Q: What does rigid-ion Morse (force field) give for Ca₄ZnO₅ [I4]?
A: The modulus of rigidity (Hill average) is 67.44 GPa, the isotropic Young's modulus in the Voigt–Reuss–Hill (VRH) scheme is 170.1 GPa, the single-crystal elastic constant C11 is 242.5 GPa, the single-crystal elastic constant C12 is 77.97 GPa, the single-crystal elastic constant C13 is 50.12 GPa and the single-crystal elastic constant C33 is 230.5 GPa.

Q: What does r²SCANh give for Si₃GeSn₂ [I-4m2]?
A: The calculated minimum direct band gap is 0.952 eV.

Task: estimate the HSE06 hybrid DFT result for CaGe4O9 [C2] (+1% biaxial strain in the (010) plane, other dimensions held).
Answer: calculated band gap 5.0 eV

Q: What does r2SCAN meta-GGA give for marcasite FeS2 [Pnnm] (at 4 GPa)?
A: The distance from S to its farthest first-shell neighbor is 2.230 Å and the volume change is -2.383 %.

Q: What does DFT (PBEsol) give for K₂HSCl [P2₁/m]?
A: The average electron effective mass is 0.43 m_0.

Task: estimate the r2SCAN meta-GGA result for ScZrV₂Bi₂ [I4mm].
Answer: density 8.722 g/cm³, mean nearest-neighbour (NN) spacing 2.888 Å, length of lattice vector a 4.140 Å, cell length c 14.57 Å and average Bi-site bond length (9 nearest neighbors) 2.918 Å

When CsK2ScP2O8 (P-3m1) is measured, a = 5.484, c = 7.916 Å (293 K, diffraction).
Q: What does r2SCAN meta-GGA give for CsK₂ScP₂O₈ [P-3m1]?
A: The length of lattice vector a is 5.507 Å, the cell length c is 7.863 Å, the density is 3.586 g/cm³, the mean nearest-neighbour (NN) spacing is 1.864 Å, the smallest first-neighbour distance of scandium is 2.097 Å and the distance from Sc to its farthest first-shell neighbor is 2.097 Å.

Task: estimate the vdW-DF-cx result for HfV₂N [P4/nmm].
Answer: volume 13 Å3/atom

Task: estimate the rVV10 result for Sn₂ZrF₈ [C2/m] (remark: doubtful).
Answer: average electron effective mass 1.20 m_0

Task: estimate the r2SCAN meta-GGA result for Sr2MnMgO2Se2 [Cm].
Answer: magnetic moment per atom 0.0 Bohr magnetons per atom

Experiment gives unstrained SiO2 (P41212) a volume of 14.27 Å³/atom (diffraction).
Task: estimate the BKS (force field) result for alpha-cristobalite SiO2 [P41212] (+1% biaxial strain in the (100) plane).
Answer: volume 13 Å3/atom

Task: estimate the DFT (PBEsol) result for Cs₃F₂Br [P-3m1] (-4.5% biaxial strain in (10-10), no Poisson relaxation) (remark: without LO-TO splitting).
Answer: highest Γ-point phonon frequency 219 cm^-1